| Formula | Space group | Case | Theory | Remark | Result | experiment |
|---|---|---|---|---|---|---|
| Na3YCl6 (sodium yttrium chloride) | No. 148 | (11-20) facet, thickness t = 7.0 Å | GGA-PBE | doubtful: it includes the strain energy of another functional's geometry | surface energy 0.27 J/m² | - |
| AlO6Sc3 | No. 146 | - | GGA-PBEsol | - | energy of formation -3.47 eV per atom | - |
| (1 0 0)-oriented B2CoMn surface | No. 31 | thickness t = 4.5 Å | GGA-PBE | - | mean distance to the nearest neighbour 1.946 Å; distance between the film's outermost nuclei 3.085 Å; shortest distance between two atoms 1.775 Å | - |
| chalcopyrite CuGaSe2 | I-42d | (110) surface, 17.7 Å film | r²SCAN | - | electron affinity 4.13 eV | CuGaSe2 (I-42d): electron affinity 4 eV |
| LiNiSSe | P3m1 | - | GGA-PBEsol | - | energy of formation -0.65 eV per atom | - |
| F6TiTl2 | No. 164 | - | GGA-PBEsol | - | lattice constant a 5.877 Å; lattice constant c 4.779 Å; density 6.628 g/cm³; mean distance to the nearest neighbour 2.105 Å; mean distance from Tl to its 12 nearest neighbours 2.995 Å | a = 5.961, c = 4.856 Å (powder X-ray diffraction) |
| CdHgSeTe | P3m1 | - | Stillinger-Weber (force field) | without LO-TO splitting | top optical phonon 223 cm⁻¹ | - |
| (0 0 1)-oriented rutile molybdenum dioxide surface | No. 136 | thickness t = 4.0 Å | r²SCAN | - | density of states within about 0.2 eV of the Fermi level 0.260 states/eV per atom | - |